tetragonal SnAg3Ba (100) surface in No. 107, thickness t = 7.4 Å by HSE06 → computed band gap 0.0 eV
hexagonal Ti3Zr3Ge2Si in No. 189 by HSE06 → computed band gap 0.0 eV
monoclinic Mg5STe2Se2 in No. 8 by DD-PBE0 → computed band gap 3.2 eV
columbite titanium dioxide (110) surface, thickness t = 10.5 Å by r2SCAN → computed band gap 3.0 eV; vs observed: TiO2 (Pbcn): optical gap = 3.18 eV (nanostructure, roughly, taken as an indirect gap, at an unstated temperature, by EELS and diffuse reflectance, on a nanocrystalline powder)
monoclinic Ag4Si2SeSTe4 in No. 8 by HSE06 → computed band gap 1.3 eV
tetragonal Ni2CoMn (100) surface in No. 139, thickness t = 3.5 Å by LDA → computed band gap 0.0 eV
SrPdAuAs2, (100) film, about 9 Å thick (on the ordered crystal's own axes) by HISS+SOC → computed band gap 0.0 eV
AlBPSb in P3m1 by PBEsol → computed band gap 0.6 eV
monoclinic GaInNAs (010) surface in No. 8, thickness t = 9.2 Å by HSE06 → computed band gap 0.3 eV
orthorhombic La4SOSe4 in No. 38 by BEEF-vdW → computed band gap 0.7 eV
monoclinic Sn5Co2Lu3La in No. 8 by HSE06 → computed band gap 0.0 eV
Heusler InAg2Ce by PBEsol → computed band gap 0.0 eV
trigonal AlCu2 in No. 164 by HISS → computed band gap 0.0 eV
IrMn2, slab cut parallel to the (010) plane, thickness ~7 Å, Pt replacing the outermost Ir atoms by PBEsol (remark: doubtful) → computed band gap 0.0 eV
Ti2Se3 in P21/m, (010) surface, 7.0 Å film by r2SCAN → computed band gap 0.2 eV
monoclinic VZrTe4 in No. 10, 2D form, 2 monolayers by HSE06+D3(BJ) → computed band gap 0.0 eV
orthorhombic scandium oxychloride (ScOCl) in No. 59 by HISS → computed band gap 6.8 eV
monoclinic Mg4HgSeTe4 in No. 8 by HSE06 → computed band gap 1.5 eV
monoclinic Pt5Rh2 in No. 12 by r2SCAN → computed band gap 0.0 eV
Y2PtAl in P4/mmm by HSE06 → computed band gap 0.0 eV
monoclinic CoIr2 (100) surface in No. 12, thickness t = 14.0 Å by r2SCAN+rVV10 → computed band gap 0.0 eV
SrMg2Rh2 in P4/mbm, (100) surface, 11.6 Å film by HISS → computed band gap 0.0 eV
tetragonal KRb4F5 (100) surface in No. 87, thickness t = 8.8 Å by rev-vdW-DF2 → computed band gap 4.3 eV
monoclinic Zn3SeTe2 (010) surface in No. 9, thickness t = 6.3 Å by HSE06 → computed band gap 2.5 eV
GeP2 in Pa-3 by SCAN → computed band gap 0.0 eV
hexagonal Mg4Ca3 (10-10) surface in No. 176, thickness t = 8.1 Å by HSE06 → computed band gap 0.0 eV
tetragonal Fe4ScAs2 in No. 136 by HISS → computed band gap 0.0 eV
monoclinic Zn2Hg2CdTe5 in No. 5 by vdW-DF3-opt2 (remark: doubtful: the gap is so narrow that the bands may be crossed or inverted) → computed band gap 0.1 eV
lithium metaplumbate (Li2PbO3), slab cut parallel to the (010) plane, thickness ~14 Å, Sn replacing the outermost Pb atoms by HSE06 → computed band gap 2.4 eV
CoFe6, slab cut parallel to the (11-20) plane, ≈10-Å-thick layer, film plane {321} in the underlying cubic frame by HSE06 → computed band gap 0.0 eV
monoclinic Bi2AgO3F (010) surface in No. 11, thickness t = 3.5 Å by HSEsol+SOC → computed band gap 3.5 eV
tetragonal ZnAu2Y3 in No. 123 by HSEsol → computed band gap 0.0 eV